| compound | symmetry | system | expt. | functional | remark | result |
|---|---|---|---|---|---|---|
| MgAl2SiN4 | No. 121 | - | - | GW (G0W0@r2SCAN) | - | calculated bandgap energy 5.3 eV |
| Pt3P2S8 | No. 164 | - | - | r2SCAN+rVV10 | - | dimensionless Fröhlich parameter α (electrons) 0.23; electron Fröhlich polaron binding energy E_pol 11.1 meV; phonon-renormalised electron mass (Fröhlich polaron) 0.678 m0; static dielectric constant ε0 in the Fröhlich polaron model 6.7; mean LO-phonon energy ELO 46 meV |
| Cu2SnTe2S | No. 36 | (1 0 0) facet | - | HSE06, as a correction to r2SCAN+rVV10 | - | ionisation energy (IE) of the most stable crystal face calculated with HSE06 4.89 eV; depth of the HSE06 conduction band minimum below the vacuum level 4.27 eV |
| hR24-WB3 | - | (0001) facet | - | r2SCAN | - | energy of adsorption of H2O (r²SCAN meta-GGA) -1.10 eV |
| Hf3Mn2Ga6 | No. 59 | - | - | r2SCAN | - | largest atomic magnetic moment 3.32 μB; Js 0.00 T; absolute DOS spin polarization at EF 0.00 %; ferromagnetic stabilization energy relative to the lowest competing magnetic order -40 meV per magnetic atom |
| V2Al3 | No. 83 | - | - | r2SCAN | - | enthalpy of formation -0.3 eV/atom |
| Ca5Ni9As7 | No. 174 | (10-10) facet, treated as non-magnetic | - | r2SCAN | - | E_surf 0.7 J/m^2 |
| Mg16Hf7TcO32 | No. 12 | - | - | HSEsol | - | enthalpy of formation -3.0 eV/atom |
| MgTi | No. 67 | - | - | PBEsol | - | ρ 3.15 g cm⁻³; formation energy ΔEcp relative to the most competing phases 38 meV atom⁻¹; D(EF) 0.55 per eV per atom |
| CaZn11 | I41/amd | (210) surface | - | the study of adsorption in HSE06 (starting from r2SCAN's structures) | - | HSE06 adsorption energy of OH -0.95 eV; energy of chlorine adsorption with the Heyd–Scuseria–Ernzerhof (HSE06) functional -1.72 eV; atomic chlorine adsorption energy minus OH adsorption energy with the HSE06 hybrid functional -0.765 eV |
| YNi6Ge4 | No. 166 | - | - | r2SCAN | the magnetic order is undecided | magnetic moment 0.1 μB per atom |
| Mg3WN4 | Pmn21 | - | - | r2SCAN | - | modulus of rigidity 62 GPa; modulus of elasticity 160 GPa |
| Sc2GeSe4 | No. 227 | calcium incorporated on the scandium sublattice (CaSc) | - | a hydrogen-like model (on r2SCAN+rVV10's band mass) | a hydrogen-like estimate | acceptor ionisation energy (EA − EV) 0.01 eV; deepest defect energy level (above the VBM or below the CBM, whichever is closer) 0.01 eV |
| CuNbO3 | R3c | - | CuNbO3 (C2/m): volume = 13.54 Å³/atom (diffraction) | first-order quasi-harmonic phonons in HSE06 (with r2SCAN's k-mesh correction) | - | V(300 K) from first-order QHA with HSE06 11.17 A^3/atom; degree of cancellation of the positive part of the thermal expansion by negative-γ phonon modes at room temperature with the HSE06 hybrid functional 45 % |
| monoclinic Ta6S | - | (1 1 0) facet | - | r2SCAN | - | E_surf 2.2 J/m^2 |
| orthorhombic IrSi | - | - | - | r2SCAN | - | lowest formation energy of an AB + BA antisite defect pair 3.43 eV |
| MnPdGe | No. 189 | (20-21) facet | - | r2SCAN | - | work function φ 4.6 eV |
| FeGe3S8F48 | No. 12 | - | - | r2SCAN+rVV10 | - | bulk modulus K 18 GPa |
| AcBiSe | I4/mmm | - | - | r2SCAN+rVV10 | - | ρ 9.02 g cm⁻³; formation energy ΔEcp relative to the most competing phases -85 meV atom⁻¹; energy of cohesion 4.72 eV/atom; D(EF) 0.08 per eV per atom |
| Mg2VN3 | No. 9 | - | - | r2SCAN | - | bulk modulus K 144 GPa |
| Mn15Ni16Pd | Fm-3m | - | - | r2SCAN | - | enthalpy of formation -0.3 eV/atom |
| La2IrCu3 | Fmmm | (111) surface | - | r2SCAN | - | work function φ 3.2 eV |
| InP | - | nickel incorporated on the indium sublattice (NiIn) | - | the study of a defect (r2SCAN, against HSE06's band edges) | - | defect formation enthalpy at mid-gap EF under the growth conditions most favourable to the defect 1.90 eV |
| UCl4F | No. 87 | (1 1 0) facet | - | the study of adsorption in HSE06+D4 (starting from r2SCAN+rVV10's structures) | - | CO adsorption energy (HSE06+D4) -0.13 eV |